DFT results

PdTe2 (space group P-3m1), Ag-for-Pd substitution, on 1 of 9 sublattice sites / GGA-PBEsol / DOS near EF (about ±0.4 eV) 0.488 states/eV per atom
MgGa2S2Se2 (space group P1) / DFT-LDA / calculated bandgap 2.02 eV
Ag2CdSiS2Se2 (space group Fmm2), (110) surface, 14.1 Å film / optPBE-vdW / electron affinity (EA) 5.30 eV
In2Te5 (space group C2/m), sheet, 3 ML / HISS / electron affinity (EA) 3.93 eV
(10-10) Ru5Co surface (space group R32), film 6.6 angstroms in thickness / GGA-PBEsol (remark: doubtful) / DOS near EF (about ±0.2 eV) 1.433 states/eV per atom / spin polarisation in the vicinity of the Fermi level -6.67 % / largest on-site spin moment 1.492 μ_B
(110) ThSi2-type YSi2 surface, film 11.1 angstroms in thickness / HSE (remark: doubtful: it includes the strain energy of another functional's geometry) / γ_surf 0.74 J/m^2
(100) RbGdTe4 surface (space group P4/nbm), film 6.8 angstroms in thickness / HSE / calculated bandgap 1.58 eV
CsAlTe2 (space group I4/mcm) / DFT-LDA (remark: doubtful) / electron effective mass 0.42 m₀
KScS2 (space group R-3m) / PET-OMAD-S+D3(BJ) (machine-learned potential) / cell volume per atom 21.3 Å³ per atom; vs measured: volume = 22.76 Å³/atom (292 K, diffraction)
SrCa3S2Cl4 (space group Pm) / r2SCAN+D3(BJ) / ΔHf -2.69 eV per atom
ordered Hf0.75Zr0.25Sb0.5As0.5 (space group P3m1), neutral antisite Sb on the As sublattice (next to 6 Hf), supercell size: 32 atoms / HSE / DOS near EF (about ±0.4 eV) 0.235 states/eV per atom
CaRuBN (space group P4/nmm) / HSE / calculated bandgap 0.00 eV
Pd4Cu3As (space group I4/mmm), neutral antisite Pd on the As sublattice, 32-atom host supercell, chemical potentials taken from the elemental phases / r2SCAN+SOC (remark: doubtful: it includes the strain energy of another functional's geometry) / energy of formation 0.22 eV
(11-20) ordered In0.5Ga0.5As surface (space group R-3m), film 7.7 angstroms in thickness / HSE / calculated bandgap 0.00 eV; vs measured: bulk In0.5Ga0.5As (alloy, F-43m): band gap = 0.81 eV
LaScPd6 (space group P4/mmm), neutral Pd vacancy (next to 8 Pd and 4 Sc), supercell size: 32 atoms / r²SCAN / DOS near EF (about ±0.4 eV) 0.335 states/eV per atom
In4Ga3P3Sb4 (space group P1), Pb substituting for In (site 2 of 4), 1 in 8 / r²SCAN / a 4.328 angstrom / b lattice parameter 9.661 angstrom / lattice parameter c 10.63 angstrom / average of the 4 shortest interatomic distances from the doping site 2.903 angstrom / ΔV_atom/V_atom 1.516 %
ordered InP0.75Sb0.25 (space group Pmm2), neutral Sb vacancy, supercell size: 32 atoms / HSE (remark: doubtful: the result may have an error that comes from the set-up or the analysis) / largest on-site spin moment 0.073 μ_B
(001) VB3 surface (space group C2/m), film 11.0 angstroms in thickness / BLYP / work function φ 4.06 eV
chalcopyrite AgInSe2 (space group I-42d), Pt substituting for In, 1 in 8 / HSE (remark: doubtful: it includes the strain energy of another functional's geometry) / substitution energy E_sub 3.17 eV
Ba4La3YTe8 (space group R-3m), Ca substituting for Ba (site 1 of 2), 1 in 8 / HSE / substitution energy E_sub 0.94 eV
CaV4O10 (space group Pm), W-for-vanadium substitution (site 1 of 4), on 1 of 8 sublattice sites / HSE (remark: doubtful: it includes the strain energy of another functional's geometry) / substitution energy E_sub 0.75 eV
Ni2V2O7 (space group C2/m) / HSE12 / largest on-site spin moment 1.762 μ_B
SrCo4Ge6 (space group I-42m), (001) surface, 12.8 Å film / r²SCAN / calculated bandgap 0.00 eV
ordered La2Hf0.5Zr0.5RuAs2O2 (space group I-42m) / MACE-MPA-0 (machine-learned potential) / transverse sound velocity vt of the polycrystalline aggregate 2.328 km/s / Debye temperature from elastic constants 290.4 K
Rh2Ir3Pt3 (space group C222) / SCAN+rVV10 / DOS near EF (about ±0.4 eV) 1.101 states/eV per atom / excess enthalpy over a mechanical mixture of I4/mmm RhPt3 and I4/mmm RhIr3 38.46 meV atom⁻¹
Mg4CeNdSi4 (space group I4/mmm) / SOGGA / magnetization M 0.39 μB/atom
Sr2MgRh4As3 (space group C222) / r²SCAN / a 5.950 angstrom / b lattice parameter 5.951 angstrom / lattice parameter c 10.58 angstrom
(110) ScPt2In surface (space group Fm-3m), film 11.5 angstroms in thickness / r²SCAN (remark: doubtful) / DOS near EF (about ±0.2 eV) 0.434 states/eV per atom
KTlTe2 (space group I4/mcm), As-for-Te substitution, on 1 of 16 sublattice sites / PET-OMat-S (machine-learned potential) / substitution energy E_sub 1.50 eV
(001) Nb2Sn surface (space group I4/mmm), film 9.1 angstroms in thickness / r2SCAN+SOC / calculated bandgap 0.00 eV
CuGaSn (space group R-3m) / TASK / calculated bandgap 0.00 eV
(100) W2CoPt surface (space group I4/mmm), film 3.8 angstroms in thickness / HSE / calculated bandgap 0.00 eV